Simulation summary

ZnSe, (110) film, about 8 Å thick, with O for the outermost Se; revTPSS; VBM depth below vacuum 5.38 eV
SrCd₂As₂ (strontium cadmium arsenide) (P3̄m1, trigonal), (101̄1) surface, 6.8 Å thick; DFT (PBEsol); VBM depth below vacuum 3.91 eV
BiSbTe₃ (R3m, rhombohedral), two-dimensional structure, number of layers: 2; r2SCAN+D4 (remark: doubtful); VBM depth below vacuum 4.95 eV
PtTe2 (P-3m1), (10-10) surface, 3.5 Å film; DFT (PBE); VBM depth below vacuum 4.81 eV
GaAlP₂ (gallium aluminum phosphide) (P3m1, trigonal), (112̄0) surface, 5.8 Å thick; DFT (PBEsol); VBM depth below vacuum 5.73 eV
Sb2Se3 (Pnma), sheet, 2 layers; HSE06@PBE; VBM depth below vacuum 5.24 eV; vs measured: Sb2Se3 (orthorhombic, Pbnm setting, Pnma): ionisation energy = 5.13 eV ((100) face, XPS valence band edge and secondary electron cut-off)
InAlP₂ (indium aluminum phosphide) (Cm, monoclinic), (010) surface, 6.0 Å thick; HSE06@PBE; VBM depth below vacuum 6.03 eV
HfTiO4 (Pmn21), (100) surface, 3.9 Å film; vdW-DF-cx; VBM depth below vacuum 7.65 eV
(010) In₄AlAs₂Sb₃ surface (Cm, monoclinic), 4.5 Å thick; DFT (PBEsol); VBM depth below vacuum 5.01 eV
ScSbSeTe₂, two-dimensional structure; DFT (PBEsol) (remark: doubtful); VBM depth below vacuum 5.03 eV
Au₂O₃ (gold oxide) (Fdd2, orthorhombic), (010) surface, 12.8 Å thick; HSE06@PBE; VBM depth below vacuum 7.49 eV
(112̄0) Al₂PAs surface (R3m, rhombohedral), 7.9 Å thick; DFT-LDA; VBM depth below vacuum 5.73 eV